With LDA, we obtain for Ti_Sc (6-fold site) in Ir1 Sc2 (Fd-3m) (1 in 16) a density of states within about 0.4 eV of the Fermi energy of 0.840 states/eV per atom.
Calculations on Cd3 Gd1 (P63/mmc) with HSE06 yield a density of states within about 0.4 eV of the Fermi energy of 0.443 states/eV per atom, a spin polarization near EF of -8.38 % and a largest atomic spin magnetic moment of 7.257 Bohr magnetons.
With r2SCAN, we obtain for Sc5PSe4 (I4/m) a density of states within about 0.4 eV of the Fermi energy of 0.467 states/eV per atom.
Calculations on ordered ScSe0.5S0.5 (R3m) with SOGGA (remark: doubtful: the average over energy may be far from the value at the Fermi level itself, and can even change the other way) yield a density of states within about 0.4 eV of the Fermi energy of 0.347 states/eV per atom.
With HSE06+D3(BJ), we obtain for Cl6 I1 Se6 W1 (P-1) (remark: doubtful: the run may have ended in a false, metastable or unconverged electronic or spin state) a density of states within about 0.4 eV of the Fermi energy of 0.292 states/eV per atom.
Calculations on Ca4 Sc1 Te8 Y3 (R-3m) with HISS yield a density of states within about 0.4 eV of the Fermi energy of 0.400 states/eV per atom.
With HSE06, we obtain for Ge2 Mg3 (P43212) a density of states within about 0.4 eV of the Fermi energy of 0.241 states/eV per atom.
Calculations on CrB-type MnB with optB88-vdW yield a density of states within about 0.4 eV of the Fermi energy of 0.636 states/eV per atom, a spin polarization near EF of 23.25 % and a largest atomic spin magnetic moment of 1.812 Bohr magnetons.
Calculations on L12 Fe3Ge with rev-vdW-DF2 yield a density of states within about 0.4 eV of the Fermi energy of 0.942 states/eV per atom, a spin polarization near EF of -53.37 % and a largest atomic spin magnetic moment of 2.093 Bohr magnetons. As measured, it has an ordered moment of 2.2 μB (for Fe, magnetization and Mossbauer spectroscopy).
Calculations on a neutral Nb vacancy in NbVP (P31m) (27-atom cell) with TM yield a density of states within about 0.4 eV of the Fermi energy of 0.797 states/eV per atom.
With optB88-vdW, we obtain for Sn_Fe in Heusler Co2FeSi (25% Sn) a density of states within about 0.4 eV of the Fermi energy of 0.914 states/eV per atom, a spin polarization near EF of -53.34 %, a M_tot per cell of 17.24 Bohr magnetons and a largest atomic spin magnetic moment of 2.874 Bohr magnetons.
Calculations on Co1 Mg1 Rh1 Si1 (F-43m) with PBEsol yield a density of states within about 0.4 eV of the Fermi energy of 0.453 states/eV per atom.